Calculated properties

Formula; Symmetry; Method; Remark; Result; measured
Mn3PdO8·4H2O; P-1, no. 2; r²SCAN+rVV10; -; "largest atomic magnetic moment 2.52 Bohr magnetons; μ_0M_s 0.00 T; E(lowest non-FM order) − E(FM) -19 meV per magnetic atom"; -
Ba2Ni2CuN2; Cmce, no. 64; r²SCAN; -; "largest atomic magnetic moment 0.48 Bohr magnetons; μ_0M_s 0.00 T; Fermi-level spin polarization magnitude 0.00 %; E(lowest non-FM order) − E(FM) -7 meV per magnetic atom"; -
Hg10GeTcSe4S8; P1, no. 1; r²SCAN+rVV10; -; "largest atomic magnetic moment 2.99 Bohr magnetons; E(lowest non-FM order) − E(FM) -17 meV per magnetic atom"; -
HgMn6O13; P-1; r²SCAN+U; the magnetic order is undecided; largest atomic magnetic moment 2.71 Bohr magnetons; -
Y3ReO7; C2221, no. 20; r²SCAN; -; "largest atomic magnetic moment 0.85 Bohr magnetons; μ_0M_s 0.00 T; E(lowest non-FM order) − E(FM) -41 meV per magnetic atom"; -
Ba8Sb2Te2S3; C2/m, no. 12; r²SCAN+rVV10; -; "largest atomic magnetic moment 0.08 Bohr magnetons; μ_0M_s 0.02 T; Fermi-level spin polarization magnitude 64 %"; -
MnFe4Te4; Pmm2; r²SCAN; -; "largest atomic magnetic moment 4.19 Bohr magnetons; μ_0M_s 0.00 T; E(lowest non-FM order) − E(FM) -97.4 meV per magnetic atom"; -
Ti17O32; Imm2, no. 44; r²SCAN; the magnetic order is undecided; "largest atomic magnetic moment 0.20 Bohr magnetons; μ_0M_s 0.01 T; Fermi-level spin polarization magnitude 1 %"; -
Ag3BiRu2(SO4)6; P-1; r²SCAN; -; "largest atomic magnetic moment 0.62 Bohr magnetons; μ_0M_s 0.00 T; E(lowest non-FM order) − E(FM) -4 meV per magnetic atom"; -
MnBe2As2; P-3m1, no. 164; r²SCAN; -; "largest atomic magnetic moment 4.35 Bohr magnetons; μ_0M_s 0.00 T; E(lowest non-FM order) − E(FM) -46 meV per magnetic atom"; -
V11S16; P-1; r²SCAN; -; "largest atomic magnetic moment 1.84 Bohr magnetons; μ_0M_s 0.23 T; Fermi-level spin polarization magnitude 63 %; E(lowest non-FM order) − E(FM) -51 meV per magnetic atom"; -
GdYGaHf3N3; C2/m, no. 12; r²SCAN; -; "largest atomic magnetic moment 6.91 Bohr magnetons; μ_0M_s 0.00 T; Fermi-level spin polarization magnitude 0.00 %; E(lowest non-FM order) − E(FM) -4 meV per magnetic atom"; -
Mn2IrAu; P4/mmm, no. 123; r²SCAN; -; "largest atomic magnetic moment 3.90 Bohr magnetons; μ_0M_s 0.00 T; Fermi-level spin polarization magnitude 0.00 %; E(lowest non-FM order) − E(FM) -201 meV per magnetic atom"; -
FeOsIrGe; F-43m; r²SCAN; -; "largest atomic magnetic moment 3.32 Bohr magnetons; μ_0M_s 0.94 T; Fermi-level spin polarization magnitude 58 %; E(lowest non-FM order) − E(FM) 48 meV per magnetic atom"; -
Ti3Co20B6; Fm-3m, no. 225; r²SCAN; the magnetic order is undecided; "largest atomic magnetic moment 1.53 Bohr magnetons; μ_0M_s 0.96 T; Fermi-level spin polarization magnitude 24 %"; Ti3Co20B6 (phase not stated): saturation moment per atom = 0.469 μB (4.2 K, at 1.8 T)
Zr3Co11Cd2B2; R-3m, no. 166; r²SCAN; -; "largest atomic magnetic moment 1.74 Bohr magnetons; μ_0M_s 0.00 T; Fermi-level spin polarization magnitude 0.00 %; E(lowest non-FM order) − E(FM) -26 meV per magnetic atom"; -
NaHf2RuO7; Cmcm, no. 63; r²SCAN; -; "largest atomic magnetic moment 1.53 Bohr magnetons; μ_0M_s 0.00 T; E(lowest non-FM order) − E(FM) -17 meV per magnetic atom"; -
Zr6CoAl2; P-62m, no. 189; r²SCAN; the magnetic order is undecided; "largest atomic magnetic moment 0.11 Bohr magnetons; μ_0M_s 0.08 T; Fermi-level spin polarization magnitude 12 %; E(lowest non-FM order) − E(FM) 2 meV per magnetic atom"; -
CaCo3Ti4O12; Im-3, no. 204; r²SCAN+U; the magnetic order is undecided; "largest atomic magnetic moment 2.56 Bohr magnetons; μ_0M_s 0.51 T; E(lowest non-FM order) − E(FM) 0.0 meV per magnetic atom"; ordered moment = 3.76 μB (for Co, 1.6 K, neutron powder diffraction)
Ni24OsSi7; Pm-3m, no. 221; r²SCAN; -; "largest atomic magnetic moment 0.84 Bohr magnetons; μ_0M_s 0.00 T; Fermi-level spin polarization magnitude 0.00 %; E(lowest non-FM order) − E(FM) -10 meV per magnetic atom"; -
CuIr15O36; P2/m, no. 10; r²SCAN; -; "largest atomic magnetic moment 0.63 Bohr magnetons; μ_0M_s 0.08 T; Fermi-level spin polarization magnitude 16 %"; -
Ag8Cd3MnGe4Te8Se8; C2, no. 5; r²SCAN+rVV10; the magnetic order is undecided; "largest atomic magnetic moment 4.30 Bohr magnetons; μ_0M_s 0.06 T; E(lowest non-FM order) − E(FM) -8 meV per magnetic atom"; -
Ru2Nb3O10; P42/mnm, no. 136; r²SCAN; the magnetic order is undecided; "largest atomic magnetic moment 0.31 Bohr magnetons; μ_0M_s 0.07 T; Fermi-level spin polarization magnitude 100 %; E(lowest non-FM order) − E(FM) 3 meV per magnetic atom"; -
Cu16Cd8Sn7TcTe24Se8; Cm; r²SCAN+rVV10; the magnetic order is undecided; "largest atomic magnetic moment 0.65 Bohr magnetons; μ_0M_s 0.01 T; E(lowest non-FM order) − E(FM) -1 meV per magnetic atom"; -